compound & space group & case & expt. & theory & remark & result \\
\hline
14H-SiC & P3m1 & +1.6% uniaxial strain along [1-100], other dimensions held & - & EDIP (force field) & - & E(ε) − E(0) 3.549 meV atom⁻¹; σ (uniaxial, tension positive) 6.784 GPa \\
trigonal lanthanum scandate (LaScO$_3$) & P3m1 & - & LaScO3 (Pnma): band gap = 6.0 eV (onset of optical conductivity) & revPBE & - & theoretical lowest direct bandgap 3.716 eV \\
SnSb2Se2Te2 & R-3m & -1.6% biaxial strain in the (0001) plane & - & PBEsol & - & volume per atom 27.4 Å^3/atom \\
monoclinic GeCO$_4$ & Cc & - & - & PBEsol & doubtful & harmonic average of the effective mass of holes over crystal directions 3.617 m_e \\
tetragonal SnSi$_3$O$_8$ & P-4m2 & under an applied pressure of 6 GPa & - & HSE06@PBE & - & theoretical lowest direct bandgap 5.649 eV \\
WMo3N4 & P2/m & - & - & PET-OMAD-S (machine-learned potential) & - & formation enthalpy -0.57 eV per atom \\
orthorhombic Zr$_2$TiN$_3$ & Immm & - & - & PBEsol & - & average DOS within approximately ±0.2 eV of the Fermi level 0.406 states/eV per atom \\
orthorhombic CoFePtNi & Pmmm & - & - & PBE & doubtful & average Fermi velocity 3.374 10⁵ m/s \\